Calculated properties

DFT (PBEsol) predicts that the (010) surface of MgZnO2 (space group Pmc21) (16.8 Å film) has a conduction band minimum below the vacuum level of 3.55 eV.
r2SCAN meta-GGA predicts that Cd(Pb) (next to 13 Li and 1 Pb) in orthorhombic Pb₂Li₇ (space group Cmmm) (1 in every 8 substituted) has a lattice parameter along the a axis of 10.03 angstrom, a lattice parameter b of 13.95 angstrom, a c lattice constant of 4.745 angstrom, a ⟨d⟩ from the doped site to its 14 NNs of 3.073 angstrom and a volumetric strain based on volume per atom of -0.336 %.
r2SCAN meta-GGA predicts that cubic ordered Zn₀.₇₅Cd₀.₂₅O (space group Pm3̄m) has an incompressibility of 178 GPa.
MACE-MPA-0 (machine-learned potential) gives the (100) surface of CsErSe4 (space group P4/nbm) (6.1 Å film) (remark: not the ground state) a specific surface energy of 0.40 J/m².
DFT (PBE) predicts that Na(Li) in tetragonal Ti₂LiO₄ (space group I4₁/amd) (1 in every 4 substituted) has a substitution energy of 0.92 eV.
PBE+D3(BJ) gives a sheet of monoclinic InSe (space group C2/m) (2 layers) a conduction band minimum below the vacuum level of 3.96 eV. Experimentally, InSe (layered, R3m) has an electron affinity of 4.45 eV (few layers).
PBE+D3(BJ) gives a nanosheet of rhombohedral InSbSTe₂ (space group R3m) (number of layers: 2) a cleavage energy of 0.47 J/m².
DFT-LDA predicts that monoclinic ZnPd₄Mn(010) surface (space group P2₁/m) (6.2 Å thin film) (remark: not the ground state; doubtful) has a DOS spin polarization near E_F of -5.88 %.
SevenNet-0+D3(BJ) (machine-learned potential) predicts that a nanosheet of rhombohedral MoSeTe (space group R3m) (number of layers: 2) has a cleavage energy of 0.58 J/m².
RPBE gives rhombohedral Mg₃Hg₂S₄Se(112̄0) surface (space group R3m) (6.2 Å thin film) an ionization potential of 5.44 eV.
rev-vdW-DF2 gives anti-NiAs-type NbN(101̄0) surface (7.7 Å thin film) (remark: doubtful: it includes the strain energy of another functional's geometry) a specific surface energy of 2.54 J/m².
DFT (PBEsol) predicts that rhombohedral ordered InP₀.₅Sb₀.₅ (space group R3̄m) has an electronic density of states near the Fermi level (within about 0.2 eV) of 0.468 states/eV per atom and a Fermi velocity averaged over the Fermi surface of 8.113 10⁵ m/s.
DFT (PBEsol) gives rhombohedral PbBaH₆(112̄0) surface (space group R3̄m) (7.2 Å thin film) a conduction band minimum below the vacuum level of 4.24 eV.
PBE+rVV10L predicts that a nanosheet of monoclinic InTeI (space group P2₁/c) (number of layers: 2) has an ionization potential of 6.07 eV.
DFT (PBE) gives the (10-10) surface of delafossite CuInO2 (space group R-3m) (3.9 Å film) a WF of 5.41 eV.
r2SCAN meta-GGA gives neutral Hᵢ in rock-salt TaC (space group Fm3̄m) (calculated in a cell of 32 atoms) an electronic density of states near the Fermi level (within about 0.4 eV) of 0.278 states/eV per atom.